crystal; symmetry; theory; result; measured
hexagonal Ca-Pd-In compound CaPd₂In; P6₃/mmc, #194; r²SCAN; mean atomic volume 20.7 Å³/atom; -
orthorhombic Al₃Ru₂NiZr₂Hf; Amm2, #38; r²SCAN; mean atomic volume 16.5 Å³/atom; -
orthorhombic Cs₈As₂Se; Immm, #71; r2SCAN+rVV10 shifted to the HSE06 gap; "n(0) 2.47; electronic dielectric constant 6.11; refractive index n (λ = 589 nm) 2.87; long-wavelength birefringence 0.093; birefringence Δn at 589 nm 0.757; direct optical absorption onset E_onset at 1 μm⁻¹ 1.54 eV"; -
cubic thallium magnesium cobalt fluoride Tl₂MgCoF₆; Fm3̄m, #225; HSE; maximum absolute site-projected moment within Co spheres 2.69 μB; -
orthorhombic perovskite GaNdO₃; -; r²SCAN; K_0 187 GPa; bulk modulus = 177 GPa (isothermal equation of state from diffraction to 8.1 GPa)
tetragonal V-Mn-Fe compound V₄Mn₅Fe; P4/mmm, #123; r²SCAN; heat of formation -0.14 eV per atom; -
tetragonal Ca-Pd-Ag compound Ca₄Pd₃Ag; P4/mmm, #123; r²SCAN; ρλ along the worst axis 20.5 ×10⁻¹⁶ Ω m²; -
orthorhombic strontium gold nitride Sr₂AuN; Cmcm, #63; r²SCAN; K_0 52 GPa; -
rhombohedral CsClO₃; R3m, #160; r²SCAN; CBM effective mass 1.60 m₀; -
tetragonal Mn-Ni-Zn compound MnNi₅Zn₂; I4/mmm, #139; r²SCAN; "shear modulus G 76.9 GPa; E 201 GPa; Poisson ratio 0.31; calculated density 8.72 g/cm³; K 174 GPa; A^U 2.0"; -
triclinic C₂H₉N₉O; P1̄, #2; HSE; calculated E_gap 5.55 eV; -
orthorhombic cesium magnesium bromide Cs₃MgBr₆; Cmc2₁, #36; r2SCAN+rVV10; "average Bader charge of Cs 0.86 e; average Bader charge of Mg 1.69 e; average Bader charge of Br -0.71 e"; -